First-principles data

Compound  Space group  Functional  SOC-corrected r2SCAN band gap [eV]  measured
K5BiO5  #15  r²SCAN with spin–orbit coupling  2.02  -
LaSF  P4/nmm  r²SCAN with spin–orbit coupling  1.84  optical gap 3.0 eV (tetragonal, PbFCl type, diffuse reflectance)
C29H32N4O4  I-4  r²SCAN with spin–orbit coupling  3.35  -
Cs2Cd3Br8  #12  r²SCAN with spin–orbit coupling  3.51  -
CsSrIrCl6  #149  r²SCAN with spin–orbit coupling  2.38  -
NH4SnBr3  #146  r²SCAN with spin–orbit coupling  1.58  -
Na2GaF5  Cmcm  r²SCAN with spin–orbit coupling  6.64  -
SbO(PO4)  #70  r²SCAN with spin–orbit coupling  3.35  -
CsTaN2  #122  r²SCAN with spin–orbit coupling  2.52  CsTaN2 (Fd-3m): band gap 2.2 eV (powder, diffuse reflectance)
Cs4CdGe2O7  #2  r²SCAN with spin–orbit coupling  2.77  -
NaAuSiH6  #1  r²SCAN with spin–orbit coupling  3.34  -
C16H13N3O2  #2  r²SCAN with spin–orbit coupling  1.84  -
NaBiCd2Cl8  #10  r²SCAN with spin–orbit coupling  2.80  -
Rb8Sb2Se  Immm  r²SCAN with spin–orbit coupling  0.72  -
Al2Se3  #9  r²SCAN with spin–orbit coupling  2.51  band gap 3.1 eV
K2SnSbH  P21/m  r²SCAN with spin–orbit coupling  0.71  -